Computed values

Task: estimate the DFT (LDA) result for a (110) slab of CoVSi (≈12-Å-thick layer, indices in the ordered crystal's lattice basis).
Answer: vacuum work function 4.61 eV

Q: What does DFT-PBE give for ZnRuB₄ [Pmm2]?
A: The density of states within about 0.2 eV of the Fermi energy is 0.385 states/eV per atom, the Hill shear modulus is 109.9 GPa and the Hill-averaged Young's modulus is 280.9 GPa.

Task: estimate the optB88-vdW result for Fe8Co4NiPd3 [Pmm2].
Answer: net spin moment 1.79 μB per atom

Task: estimate the DFT-PBE result for the (112̄0) surface of Sn₂IrCuIn₂ [R3̄m] (6.7 Å thick film) (remark: doubtful).
Answer: density of states within about 0.2 eV of the Fermi energy 0.456 states/eV per atom

Task: estimate the r²SCAN+D3(BJ) result for a nanosheet of SbBr₃ (antimony tribromide) [R3̄] (number of layers: 2).
Answer: avg. NN distance r_NN 2.605 Å, geometric thickness (center to center of the outermost atoms) 9.703 Å and average interlayer distance d 6.430 Å

Task: estimate the DFT-PBEsol result for Al₂CuPt₂ [P3m1].
Answer: lattice parameter a 4.159 Å and c 5.178 Å

Q: What does DFT-PBEsol give for the (11-20) surface of TlIn [R-3m] (10.4 Å film)?
A: The vacuum work function is 3.67 eV.

Task: estimate the SevenNet-l3i5 (machine-learned potential) result for the (112̄0) surface of CoRuSi₂Sb₂ [R3m] (4.2 Å thick film).
Answer: surface energy γ 0.74 J m-2

Task: estimate the PET-MAD-S 1.6 (machine-learned potential) result for In₅Au₄Ag [Pm].
Answer: Debye temperature derived from elastic moduli 123.1 K

Task: estimate the rev-vdW-DF2 result for a nanosheet of Ag₂ReCl₆ [R3̄] (number of layers: 2).
Answer: avg. NN distance r_NN 2.414 Å, geometric thickness (center to center of the outermost atoms) 8.363 Å and average interlayer distance d 5.470 Å

Task: estimate the DFT (LDA) result for a nanosheet of GeBi₂Te₄ [R3̄m] (number of layers: 2).
Answer: electron affinity 4.36 eV

Q: What does DFT-PBEsol give for SnCdPbTe₂Se [Cm]?
A: The Te–neighbour distance averaged over the 6 closest atoms is 3.112 Å and the Se–neighbour distance averaged over the 6 closest atoms is 3.008 Å.

Task: estimate the rev-vdW-DF2 result for MoWSe₃Te [P3m1].
Answer: lattice parameter a 3.360 Å and c 26.62 Å

Task: estimate the DFT-PBEsol result for the (0001) surface of CrSn2 [P6422] (5.0 Å film).
Answer: net spin moment 1.30 μB per atom

Task: estimate the WC result for the (100) surface of MnVP [P4/nmm] (8.7 Å thick film) (remark: doubtful).
Answer: calculated energy gap 0.00 eV

Q: What does DFT-PBEsol give for PtCo₃Ni₄ [P4/mmm]?
A: The density of states within about 0.4 eV of the Fermi energy is 1.252 states/eV per atom, the electron spin polarization in an energy window around E_F is -62.53 % and the maximum site-projected spin moment is 1.726 Bohr magnetons.

Task: estimate the rev-vdW-DF2 result for ZrMoSe2Te2 [P3m1].
Answer: lattice parameter a 3.571 Å and c 13.57 Å

Q: What does DFT-PBE give for the (112̄0) surface of CrAgTe₂ [R3m] (6.2 Å thick film)?
A: The calculated energy gap is 0.00 eV.

Q: What does PET-OMat-S (machine-learned potential) give for Sn3Si4Ge7 [R3m]?
A: The Hill shear modulus is 35.10 GPa, the Hill-averaged Young's modulus is 86.90 GPa, the C11 is 104.2 GPa, the C12 is 30.03 GPa, the C13 is 28.34 GPa and the C33 is 116.0 GPa.

Task: estimate the PBE+D3 result for a neutral Ga vacancy defect in AlGaCu [F4̄3m] (relative to the pure elements, supercell of 24 atoms) (remark: doubtful: it includes the strain energy of another functional's geometry).
Answer: formation enthalpy 1.85 eV

Q: What does DFT-PBE give for the (112̄0) surface of MnCdTe₂ [R3m] (6.9 Å thick film) (remark: not the ground state)?
A: The valence band maximum below the vacuum level is 4.66 eV.

Task: estimate the HSE06@PBE result for the (100) surface of InGa2P2As [Imm2] (6.1 Å film).
Answer: calculated energy gap 1.14 eV

Task: estimate the revPBE result for L12 FePt₃ [Pm3̄m] (remark: not the ground state).
Answer: maximum site-projected spin moment 3.284 Bohr magnetons
Experimentally, it has an ordered moment of 3.3 μB (for Fe, neutron diffraction).

Task: estimate the PBE+D3(BJ) result for Cr substituting for W in 3R-WS2 [R3m] (1 in 16) (remark: doubtful).
Answer: substitution energy E_sub 0.57 eV